Calculated properties

When TeO3 (R-3c) is measured, the volume is 11.27 Å³/atom (diffraction). When rhombohedral tellurium trioxide (R32, rhombohedral) is calculated with DFT (PBE), the volume is 14 Å³ per atom.

Experimentally, AgFeO2 (R-3m) has a volume of 12.39 Å³/atom (diffraction). We ran r2SCAN+U on tetragonal silver ferrite (I-4m2, tetragonal) and found that its volume is 15 Å³ per atom.

We ran r2SCAN+rVV10 on monoclinic BiSiS3 (Pc, monoclinic) and found that its volume is 23 Å³ per atom.

When orthorhombic YRb3P2 (Ibam, orthorhombic) is calculated with DFT (r2SCAN), the volume is 38 Å³ per atom.

When α-CrRbCl3 is calculated with DFT (PBE), the volume is 27 Å³ per atom.

When tetragonal lithium cobalt silicate (I-4, tetragonal) is calculated with r2SCAN+U, the volume is 10 Å³ per atom.

We ran DFT (PBE) on orthorhombic Sn3Pd5 (Cmcm, orthorhombic) and found that its volume is 18 Å³ per atom.

As measured, Pt2Eu (Fd-3m) has a volume of 18.59 Å³/atom (diffraction). When C15 Pt2Eu is calculated with DFT (PBE), the volume is 20 Å³ per atom.

We ran r2SCAN+U+rVV10 on orthorhombic Cr2NaO4 (Pnma, orthorhombic) and found that its volume is 10 Å³ per atom.

We ran DFT (PBE) on hexagonal In3Mg (P6_3/mmc, hexagonal) and found that its volume is 26 Å³ per atom.

When trigonal Ca5Se4I2 (P-3m1, trigonal) is calculated with r2SCAN+rVV10, the volume is 29 Å³ per atom.

We ran hybrid DFT (HSE06) on monoclinic LuNa3Cl6 (P2_1/c, monoclinic) and found that its volume is 25 Å³ per atom.

Experimentally, Gd2Mo2C3 (C2/m) has a volume of 15.07 Å³/atom (293 K, diffraction). We ran DFT (r2SCAN) on Gd2Mo2C3 (C2/m) and found that its volume is 15 Å³ per atom.

Experimentally, AlBO3 (R-3c) has a volume of 7.91 Å³/atom (diffraction). We ran DFT (PBE) on tetragonal aluminum orthoborate (I-4m2, tetragonal) and found that its volume is 8 Å³ per atom.

When orthorhombic LaCa3SbTe3 (Pmma, orthorhombic) is calculated with DFT (r2SCAN), the volume is 33 Å³ per atom.

Measurements on MnAs (Pnma) find a volume of 16.73 Å³/atom (diffraction). We ran DFT (PBE) on orthorhombic manganese arsenide (Pnma, orthorhombic) and found that its volume is 14 Å³ per atom.

We ran DFT (r2SCAN) on orthorhombic NiUSi (Pnma, orthorhombic) and found that its volume is 17 Å³ per atom.

We ran DFT (r2SCAN) on Ta3ReNi2Si3 (Amm2) and found that its volume is 14 Å³ per atom.

When trigonal HfZnN2 (P3m1, trigonal) is calculated with hybrid DFT (HSE06), the volume is 12 Å³ per atom.

We ran r2SCAN+rVV10 on LiLuO2 (R-3m) and found that its volume is 11 Å³ per atom.

In experiments on CrGeTe3 (R-3), the volume is 27.36 Å³/atom (270 K, diffraction). We ran DFT (PBE) on CrGeTe3 (R-3) and found that its volume is 31 Å³ per atom.

Measurements on LuIn3 (Pm-3m) find a volume of 23.59 Å³/atom (diffraction). When LuIn3 (Pm-3m) is calculated with DFT (PBE), the volume is 25 Å³ per atom.

When Ba2PrTaO6 (C2/m) is calculated with hybrid DFT (HSE06), the volume is 16 Å³ per atom.

We ran r2SCAN+U+rVV10 on trigonal RuFeLiI6 (P312, trigonal) and found that its volume is 31 Å³ per atom.

When orthorhombic MgLi2H4 (Cmmm, orthorhombic) is calculated with DFT (r2SCAN), the volume is 10 Å³ per atom.

When monoclinic WSc2O5 (C2/c, monoclinic) is calculated with r2SCAN+U, the volume is 12 Å³ per atom.

We ran DFT (r2SCAN) on tetragonal MnMg4O5 (I4/m, tetragonal) and found that its volume is 10 Å³ per atom.

We ran DFT (r2SCAN) on hexagonal RhTc3 (P6_3/mmc, hexagonal) and found that its volume is 14 Å³ per atom.

When NiRhZnAl (R3m) is calculated with DFT (r2SCAN), the volume is 12 Å³ per atom.

When Sn2Au (Pbca) is measured, the volume is 23.88 Å³/atom (diffraction). We ran DFT (r2SCAN) on cubic Sn2Au (Fm-3m, cubic) and found that its volume is 25 Å³ per atom.

We ran r2SCAN+U on Cd2Ni3F15 (R3) and found that its volume is 12 Å³ per atom.

We ran DFT (r2SCAN) on triclinic P4N3Cl11 (P1, triclinic) and found that its volume is 28 Å³ per atom.